Computed values

* Pd3AsS5 in P21/c: r2SCAN crystallographic density D_x 4.70 g/cc, decomposition energy ΔE_d (compound minus competing phases) 42 meV/atom, cohesive energy E_c 3.65 eV atom⁻¹
* O7TaTiV in No. 198: r2SCAN E_f -2.94 eV atom⁻¹
* CsNi2Te3 in No. 166, compare: mixture: PBEsol volume calculated with the PBEsol functional 29.37 A^3/atom, formation energy calculated with the PBEsol functional -0.394 eV atom⁻¹
* S5TeW3 in No. 12: r2SCAN+rVV10 total magnetic moment per atom 0.00 μ_B/atom
* Ca12Te4O25 in P1: HSE06 computed E_g 4.64 eV
* Ge3Os8Ti5 in No. 221: r2SCAN bulk elastic modulus 274 GPa
* O4ScV in No. 2: r2SCAN bulk elastic modulus 87 GPa [experiment: O4ScV (zircon, I41/amd): bulk modulus = 178 GPa (300 K, high-pressure powder XRD)]
* Ca7O10Sc2 in No. 12: r2SCAN volume 13.8 A^3/atom
* Mg3Ni4O24ScTi8 in No. 146: r2SCAN computed E_g 0.00 eV
* Rb2S4SeThZn2 in No. 63: r2SCAN total magnetic moment per atom 0.00 μ_B/atom
* I4InSn in No. 1, compare: mixture: RPBE against the same mixture relaxed again E_RPBE(compound) − E_RPBE(competing-phase mixture) 20 meV/atom
* Sc3Hf3Hg2PbB8N in P3m1: r2SCAN volume 13.1 A^3/atom
* AgCu4O8Zn(1 0 0) in No. 8: r2SCAN surface energy γ 0.70 J/m^2
* anhydrous carnotite (KO6UV), N(O): the study of a defect (r2SCAN, against HSE06's band edges) formation energy of the defect with the Fermi level at mid-gap, under growth conditions that favour it 3.47 eV
* AuInSc2 in No. 123: r2SCAN E_f -0.69 eV atom⁻¹
* Zn2Sn3Sb2O13 in P-1, (001) surface: r2SCAN surface energy γ 1.19 J/m^2
* InNd2Ni2(1 1 2) in No. 71, ISPIN = 1: r2SCAN work function 3.36 eV
* Y7AlW8O32 in Fmm2: r2SCAN+U volume 12.4 A^3/atom
* rock-salt CTi in No. 225: r2SCAN bulk elastic modulus 264 GPa [experiment: bulk modulus = 242 GPa (rock-salt)]
* BaCu2O2 in No. 141: r2SCAN crystallographic density D_x 5.98 g/cc, decomposition energy ΔE_d (compound minus competing phases) -4 meV/atom, cohesive energy E_c 4.60 eV atom⁻¹
* Cu2NaRbTe2 in No. 164: HSE06 with spin-orbit coupling computed E_g 1.36 eV
* Cu4Pd12S7 in No. 217: r2SCAN volume 15.2 A^3/atom
* GeHgLi2O4 in No. 31: HSE06 computed E_g 2.81 eV
* MnP-type IrSi(0 1 1): r2SCAN+rVV10 surface energy γ 1.98 J/m^2